{"compound": "AuTa2", "space_group": "I4/mcm", "method": "r2SCAN+SOC", "computed band gap [eV]": 0.00}
{"compound": "As2Cd2PSbSi2", "space_group": "C2", "system": "+2% uniaxial strain along [010]", "method": "r2SCAN+D4+SOC", "computed band gap [eV]": 0.85}
{"compound": "ClI", "space_group": "Cm", "method": "LDA", "computed band gap [eV]": 1.68}
{"compound": "TaMoN2", "space_group": "Cmc21", "method": "LDA", "computed band gap [eV]": 0.00}
{"compound": "HgMg3Se3Te", "space_group": "P3m1", "system": "+2.4% biaxial strain in the (11-20) plane, other dimensions held", "method": "HSE06", "computed band gap [eV]": 1.10}
{"compound": "GeHfO3", "space_group": "P21/m", "method": "mBEEF", "computed band gap [eV]": 2.92}
{"compound": "C5Ge2Sn", "space_group": "R3m", "method": "HISS", "computed band gap [eV]": 0.00}
{"compound": "NZr2", "space_group": "P42/mnm", "method": "HSE12s+SOC", "computed band gap [eV]": 0.00}
{"compound": "MgGeO3", "space_group": "R32", "system": "on the lattice of MgSiO3", "method": "mBJ", "computed band gap [eV]": 6.13, "observed": "unstrained MgGeO3 (Pbca): optical gap 5.68 eV (polycrystal, 295 K, diffuse reflectance)"}
{"compound": "LaFe2Ge", "space_group": "R-3m", "method": "HSE06", "computed band gap [eV]": 0.00}
{"compound": "α-Sn", "system": "+4.5% shear strain between [110] and [001]", "method": "HSE06", "computed band gap [eV]": 0.00, "observed": "unstrained Sn (α, Fd-3m): band gap 0.0 eV (0 K)"}
{"compound": "Br6Rb3Y", "space_group": "R-3", "system": "on the lattice of Rb3ScBr6", "method": "PBEsol", "computed band gap [eV]": 4.43}